First-principles data

At the r²SCAN level, Ta4MoRuC2N4 (Cm) (ε_biax = +1.5% in the (001) plane) shows a lattice constant a of 10.38 Å and a lattice constant b of 5.900 Å.

According to r²SCAN, PtGe3Ni2Si3 (Amm2) (at 16 GPa) has a lattice constant a of 3.606 Å, a lattice constant b of 10.28 Å, a lattice constant c of 6.452 Å, a density of 8.537 g/cm³, a mean distance to the nearest neighbour of 2.395 Å and a shortest distance from Ni to its first shell of neighbours of 2.338 Å.

At the HSE06 level, CaSnTeO6 (P312) (ε_[1-100] = +2%, uniaxial) shows a lattice constant a of 5.341 Å, a lattice constant c of 5.017 Å, a density of 5.197 g/cm³, a mean distance to the nearest neighbour of 1.994 Å, a shortest distance from Ca to its first shell of neighbours of 2.411 Å and a longest distance from Ca to its first shell of neighbours of 2.440 Å.

At the r²SCAN level, Pb6Se5S (P-62m) shows a lattice constant a of 7.359 Å, a lattice constant c of 7.519 Å, a density of 7.864 g/cm³ and a mean distance to the nearest neighbour of 3.063 Å.

According to r²SCAN, SrCaHf2O6 (I-42m) has a lattice constant a of 5.663 Å, a lattice constant c of 8.229 Å, a density of 7.308 g/cm³ and a mean distance to the nearest neighbour of 2.159 Å.

According to r²SCAN+D3(BJ), C16H16N2S4 (P-1) has a lattice constant a of 5.839 Å, a lattice constant b of 8.067 Å, a lattice constant c of 9.128 Å, a density of 1.509 g/cm³ and a mean distance to the nearest neighbour of 1.200 Å.

According to PBEsol, NbSn2PtTe7Se (Pm) (ε_[001] = -1.5%, uniaxial) has a lattice constant a of 5.790 Å, a lattice constant b of 8.051 Å, a lattice constant c of 7.171 Å, a density of 7.439 g/cm³, a mean distance to the nearest neighbour of 2.696 Å and a shortest distance from Sn to its first shell of neighbours of 2.757 Å.

At the HSE06+D3 level, C5H4N2O3Te2 (P-1) (at 2 GPa) shows a lattice constant a of 6.341 Å, a lattice constant b of 7.700 Å, a lattice constant c of 8.773 Å, a density of 3.397 g/cm³, a mean distance to the nearest neighbour of 1.273 Å and a mean distance from the Te site to its 2 nearest neighbours of 2.100 Å.

According to r²SCAN, V4TiC5 (R-3m) (at 6 GPa) has a lattice constant a of 2.937 Å, a lattice constant c of 35.97 Å, a density of 5.780 g/cm³, a mean distance to the nearest neighbour of 2.066 Å, a shortest distance from Ti to its first shell of neighbours of 2.116 Å and a longest distance from Ti to its first shell of neighbours of 2.116 Å.

According to PBEsol, Nb2MnIr3 (Cmmm) (spins 120° spiral) has a lattice constant a of 3.863 Å, a lattice constant b of 11.79 Å, a lattice constant c of 3.821 Å, a density of 15.60 g/cm³ and a mean distance to the nearest neighbour of 2.665 Å.

At the HSE06 level, MgCd2HgSe4 (P3m1) shows a lattice constant a of 4.326 Å, a lattice constant c of 14.06 Å, a density of 5.580 g/cm³ and a mean distance to the nearest neighbour of 2.632 Å.

According to PBEsol, a freestanding sheet of AmOI has a lattice constant a of 3.955 Å, a mean distance to the nearest neighbour of 2.648 Å and a height between the outermost atoms of 6.034 Å.

According to r²SCAN, Nb11W (Immm) (ε_[010] = +1.5%, uniaxial) has a lattice constant a of 4.584 Å, a lattice constant b of 9.442 Å, a lattice constant c of 9.891 Å, a density of 9.354 g/cm³, a mean distance to the nearest neighbour of 2.812 Å and a shortest distance from W to its first shell of neighbours of 2.802 Å.

At the r²SCAN level, Li4SrAs2 (R-3m) shows a lattice constant a of 4.394 Å, a lattice constant c of 24.05 Å, a density of 3.286 g/cm³ and a mean distance to the nearest neighbour of 2.674 Å.

According to r²SCAN, CoNi3Ge2 (P4mm) (+1.6% biaxial strain in the (001) plane) has a lattice constant a of 3.506 Å, a lattice constant c of 5.926 Å, a density of 8.669 g/cm³, a mean distance to the nearest neighbour of 2.309 Å, a shortest distance from Co to its first shell of neighbours of 2.276 Å and a longest distance from Co to its first shell of neighbours of 2.708 Å.

At the HSE06 level, Sr2NbN3 (C2/c) (ε_biax = +1% in the (001) plane) shows a lattice constant a of 6.073 Å, a lattice constant b of 11.34 Å, a lattice constant c of 12.47 Å, a density of 4.798 g/cm³, a mean distance to the nearest neighbour of 2.145 Å and a shortest distance from Sr to its first shell of neighbours of 2.603 Å. Experiment gives Sr2NbN3 (C2/c) a = 5.986, b = 11.227, c = 12.546 Å (cell quoted from ICSD 51028, on the paper's own axes).